GeSi2 in I4/mmm by GGA-PBEsol -> density of states within about 0.2 eV of the Fermi level 0.451 states/eV per atom
SrHfO3 in P4/mbm by GGA-PBEsol -> lowest optical phonon at the zone centre (negative if imaginary) 46.18 cm⁻¹, mean electronic relative permittivity 4.445, long-wavelength refractive index (mean over directions) 2.108, birefringence (extraordinary less ordinary index) 0.018
Fe5Co3 in Im-3m, under biaxial strain of +1.5% in the (111) plane by GGA-PBEsol -> volume 11.2 Å³ per atom
TiO2-II in Pbcn, under biaxial strain of +0.5% in the (010) plane by GFN1-xTB (tight binding) -> volume 9.2 Å³ per atom [expt.: unstrained TiO2 (P42/mnm): volume = 10.41 Å³/atom (diffraction)]
MoReS4, 2D sheet, +0.5% in-plane uniaxial strain perpendicular to the shortest lattice vector by GGA-PBE -> transverse strain in the plane -0.101 %
In5SbSe2Te7 in P3m1 by r²SCAN+D3(BJ) -> energy of formation -0.38 eV per atom
beta-PbF2, Aea2 (Aba2) before optimization by GGA-PBEsol -> energy of formation -2.38 eV per atom [expt.: formation enthalpy = -675.99 kJ/mol (β, 298.15 K)]
TaMoS3Se in P3m1 by rev-vdW-DF2 -> density of states within about 0.2 eV of the Fermi level 0.431 states/eV per atom